Calculated properties

[PBE] SnGeSiN₄ in Pm, (001)-plane biaxial strain: +2%: volume = 13.6 Å³/atom
[GW (G₀W₀@PBE)] yttrium indium aluminum oxide YInAl₂O₆ in P3̄m1, in the ScInAl₂O₆ lattice: calculated band gap = 5.02 eV
[PBE] intermetallic Fe₂Co₃Pt₃ in Pmmm: density = 13.83 g/cm³, mean distance to the nearest neighbour = 2.594 Å, lattice constant a = 3.716 Å, lattice constant b = 3.777 Å, lattice constant c = 7.476 Å, mean distance from the Pt site to its 12 nearest neighbours = 2.661 Å
[PBE] rhombohedral perovskite lanthanum gallate, (0001)-plane biaxial strain: +2.4%: strain normal to the (0001) plane = -1.455 %
[PBE] CoAu2Cu in C2/m (remark: doubtful: it includes the strain energy of another functional's geometry): formation energy = 0.22 eV/atom
[PBE+rVV10L] Ta2O5 in Cmmm, +1% biaxial strain in the (100) plane: hole mass (harmonic mean over directions) = 2.211 m_e
[PBEsol] Cd₂PbGeO₆ in R3: formation energy = -1.21 eV/atom
[PBE] titanium bismuth iron oxide TiBiFe₂O₆ in R3 (remark: not the ground state): density of states within about 0.2 eV of the Fermi level = 0.560 states/eV per atom, spin polarisation near the Fermi level = -99.98 %, largest spin moment on one atom = 3.485 μB
[PBEsol] NbWAsP₃ in Cm, (001)-plane biaxial strain: +1.2%: density of states within about 0.2 eV of the Fermi level = 0.436 states/eV per atom, energy relative to the unstrained cell = 3.969 meV/atom, mean in-plane stress, positive in tension = 3.389 GPa
[PBE] scandium indium nitride ScInN₂ in R3̄m: volume = 12.4 Å³/atom
[r2SCAN] Tl2SbBi in P4/mmm: density of states within about 0.2 eV of the Fermi level = 0.471 states/eV per atom, mean Fermi velocity = 6.743 10⁵ m/s
[r2SCAN] MnP-type nickel monosilicide (remark: doubtful: the k-mesh, or the interpolation on it, may be too coarse): density of states within about 0.2 eV of the Fermi level = 0.253 states/eV per atom
[r²SCAN+rVV10] SnGe4S2Se3 in R3m, +2% biaxial strain in the (10-10) plane: energy relative to the unstrained cell = 3.203 meV/atom, mean in-plane stress, positive in tension = 1.130 GPa
[revPBE] intermetallic AuBi in P4/mmm: density of states within about 0.4 eV of the Fermi level = 0.397 states/eV per atom
[GLLB-SC] HfZrN2F2 in P-4m2: electron effective mass = 2.10 m_e
[HSE06] barium yttrium gallium sulfide Ba₂YGaS₅ in Cmc2₁: calculated band gap = 2.69 eV
[r2SCAN] Heusler LuAu₂In, (001)-plane biaxial strain: -3%: calculated band gap = 0.00 eV
[PBEsol] L12 MnPt3 in Pm-3m, at 6 GPa: calculated band gap = 0.00 eV
[rigid-ion Morse (force field)] ZrO2 in P42/nmc, at 2 GPa (remark: doubtful: this method may have relaxed the cell to another structure than the given one): lowest optical phonon at the zone centre (negative if imaginary) = 444.9 cm⁻¹
[PBEsol] intermetallic Mn₂Fe₃Co₃ in Pmm2, +1.2% uniaxial strain parallel to [100] (remark: doubtful): volume = 10.1 Å³/atom
[PBEsol] intermetallic MnCoNi₆ in R3̄m: density of states within about 0.2 eV of the Fermi level = 1.358 states/eV per atom, spin polarisation near the Fermi level = -37.20 %, largest spin moment on one atom = 3.114 μB
[PBE] Hf3S4Se2, sheet: electron affinity = 5.02 eV
[PBE] lanthanum scandium sulfide LaScS₃ in P3m1 (remark: doubtful): electron effective mass = 1.65 m_e
[PET-OMat-S (machine-learned potential)] Ti2NbN3 in P-3m1, +0.8% biaxial strain in the (0001) plane: energy relative to the unstrained cell = 1.411 meV/atom, mean in-plane stress, positive in tension = 2.738 GPa
[r2SCAN] cobalt vanadium ruthenium oxide CoV₂RuO₆ in R3 (remark: doubtful): lattice constant a = 4.930 Å, lattice constant c = 14.17 Å, density = 5.979 g/cm³, mean distance to the nearest neighbour = 1.934 Å, shortest distance from Co to its first shell of neighbours = 1.964 Å, longest distance from Co to its first shell of neighbours = 2.132 Å
[PBEsol] hafnium tantalum nitride HfTaN₂ in P6̄m2, in the HfMoN₂ lattice: density of states within about 0.2 eV of the Fermi level = 0.430 states/eV per atom, mean Fermi velocity = 3.821 10⁵ m/s
[LDA] Ti2SiSn in P-6m2: volume = 16.7 Å³/atom
[PBEsol] lutetium gallium aluminum oxide Lu₂GaAlO₆ in R3, in the In₂GaAlO₆ lattice (remark: doubtful): calculated band gap = 3.77 eV
[r2SCAN] Ge₄SSeTe₂, 2D sheet (remark: doubtful): electron affinity = 3.72 eV
[GLLB-SC] byströmite (magnesium antimonate), (001) plane strained biaxially by +3%, remaining dimensions unchanged: calculated smallest direct gap = 2.552 eV [lab value: unstrained MgSb2O6 (P42/mnm): optical gap 4.3 eV (powder, optical)]
[PET-MAD-S 1.6+D3(BJ) (machine-learned potential)] GaSe, sheet, +0.8% uniaxial strain along a shortest lattice vector (remark: without LO-TO splitting): highest zone-center phonon = 301 cm-1
[revTPSS] Cd5S4Se in I4/mmm: calculated band gap = 0.00 eV